Calculated properties

| Formula | Space group | Method | Remark | net magnetization [Bohr magnetons per atom] | measured |
|---|---|---|---|---|---|
| SrVSi2O6 | C2/c, no. 15 | r2SCAN+U | - | 0.00 | - |
| YFe15InSi15O48 | P1, no. 1 | r2SCAN+U | the magnetic order is undecided | 0.05 | - |
| Sm2MnRhO6 | P2_1/c, no. 14 | r2SCAN+U | 4f moments left out | 0.00 | - |
| CaMg3ZnO5 | R3m, no. 160 | r2SCAN+rVV10 | - | 0.00 | - |
| CuAlSiTe4 | Pc, no. 7 | r2SCAN+rVV10 | - | 0.00 | - |
| NaLaTi2O6 | C2/m, no. 12 | r2SCAN | - | 0.00 | - |
| HfAu | P4/nmm | PBEsol | - | 0.00 | - |
| SrRuO3 | P321 | r2SCAN | - | 0.00 | SrRuO3 (orthorhombic distorted perovskite (GdFeO3 type), Pnma): saturation moment per atom 0.28 μB (high-field magnetization) |
| BeCN2 | Fddd, no. 70 | r2SCAN | - | 0.00 | - |
| Rb2Sc9Te12 | P-31m, no. 162 | r2SCAN | - | 0.00 | - |
| MgSc6C2O6 | Fm-3m | r2SCAN | - | 0.00 | - |
| Cd2Ge2AsP3 | C2, no. 5 | r2SCAN | - | 0.00 | - |